Calculated properties

DFT-PBEsol gives InSc2BN4 in Cm (+1.5% biaxial strain in the (010) plane, other dimensions held) (remark: doubtful) a harmonic average of the effective mass of holes over crystal directions of 0.298 m₀.
r²SCAN+rVV10 gives Cr2OSI2 in Pmm2 a calculated bandgap energy of 0.58 eV.
MACE-MPA-0 (machine-learned potential) gives Au$_{4}$Zr in Pnma, no. 62 (+1.12% shear strain between [100] and [010]) an E$_{strained}$ − E$_{unstrained}$ of 0.231 meV/atom and a σ$_{shear}$ of 0.360 GPa.
MACE-MPA-0 (machine-learned potential) predicts that Co$_{4}$GeSi$_{3}$ in R3, no. 146 (+1% uniaxial strain along [0001]) has a minimum optical phonon frequency ω$_{min}$ at the Γ point (imaginary modes negative) of 160.7 cm-1.
DFT-r2SCAN predicts that WTa$_{2}$C$_{3}$ in C2/m, no. 12 has a calculated bandgap energy of 0.00 eV.
DFT-PBEsol predicts that Al$_{2}$PAs in R3m, no. 160 (at 3 GPa) (remark: without LO-TO splitting) has a highest phonon wavenumber at q = 0 (without LO–TO splitting) of 435 cm-1.
DFT-PBE gives spinel CdAl2O4 in Fd-3m a calculated direct gap E$_{g}$,dir of 2.674 eV.
rSCAN predicts that HfMgSc$_{2}$O$_{6}$ in R$\bar{3}$, no. 148 (at 3 GPa) (remark: doubtful) has a conduction-band effective mass of 1.42 m₀.
GW (G₀W₀@PBE) gives Al$_{4}$As$_{3}$Sb in Pmm2, no. 25 (-2.4% biaxial strain in the (100) plane) a calculated bandgap energy of 1.44 eV.
PET-MAD-S 1.6 (machine-learned potential) predicts that Be$_{2}$CdN$_{2}$ in P$\bar{3}$m1, no. 164 has a mean atomic volume of 8.9 Å3/atom.
MACE-MPA-0 (machine-learned potential) predicts that NbAu2 in P6/mmm (at 3 GPa) has a mean atomic volume of 17.2 Å3/atom. As measured, NbAu2 (P6/mmm) at ambient pressure has a volume of 16.69 Å³/atom (diffraction).
DFT-PBE predicts that TlCaCl3 in Pm-3m has a bulk modulus B of 25 GPa.